DFT results

Compound; Symmetry; Case; expt.; Method; Remark; Result
VPt3 (111); Pm-3m; film thickness 9.0 Å; -; LDA (VWN); -; magnetic moment per atom 0.21 μB/atom
Ge3C; R3m; Sb_Ge center (next to 3 C), 1/21 substitution; -; DFT (PBE); -; DOS within ~0.4 eV of EF 0.143 states/eV per atom
Ti3Ta3Al2C4; P-3m1; Ga_Al center, 16.7% Ga substitution; -; DFT (PBE); -; DOS within ~0.4 eV of EF 0.296 states/eV per atom
germanium (Ge); -; P_Ge center, 1/54 substitution; -; DFT-LDA; doubtful; substitution energy E_sub 0.22 eV
In6Ga2PAs7; Pm; neutral Li_i center, pure-element reservoirs, 32-atom supercell; -; r2SCAN+D3(BJ)-ATM; doubtful: it includes the strain energy of another functional's geometry; formation enthalpy -0.12 eV
Na2LiRh3O6; C2/m; F substituting for O (site 2 of 2), 1 in 18; -; r2SCAN meta-GGA; -; "net spin magnetization integrated over the cell 1 μB; largest local magnetic moment (spin contribution) 0.479 μB"
MnCdV2O7; C2; -; -; LDA+U; -; magnetic moment per atom 0.45 μB/atom
fergusonite yttrium orthoniobate; -; neutral Y_Nb center, supercell size: 24 atoms; -; LAK; -; "net spin magnetization integrated over the cell 2 μB; largest local magnetic moment (spin contribution) 0.529 μB"
NaCl-type calcium monoselenide (001); -; film thickness 14.7 Å; CaSe (Fm-3m): electron affinity 2.32 eV (temperature dependence of conductivity and thermionic emission); HSE06@PBE; -; CBM depth below vacuum 2.04 eV
InAlP2; P3m1; -; -; PET-OMat-S (machine-learned potential); -; cell volume per atom 23.5 Å^3/atom
HfSnO4 (001); P21/m; film thickness 13.6 Å; -; HSE06@PBE; -; calculated lowest direct bandgap 3.851 eV
La2Pd2Pt2Ga3Al3; P-3m1; -; -; revTPSS; -; DOS within ~0.4 eV of EF 0.420 states/eV per atom
SnGe4; Cm; Sb_Sn center (site 1 of 2), 1/6 substitution; -; DFT (PBE); doubtful; unit-cell edge length c 17.35 Å
magnesium metagermanate (MgGeO3); C2/m; -; -; DFT (PBEsol); -; closest atom–atom distance 1.738 Å
silicon(IV) oxide (SiO2); I4/mcm; neutral Si_i center, 24-atom host supercell, Si-rich regime; -; rev-vdW-DF2; -; formation enthalpy 3.81 eV
rock-salt TaC; Fm-3m; (110) surface, 14.3 Å film; TaC (Fm-3m): work function 4.38 eV; DFT (PBEsol); -; work function 4.16 eV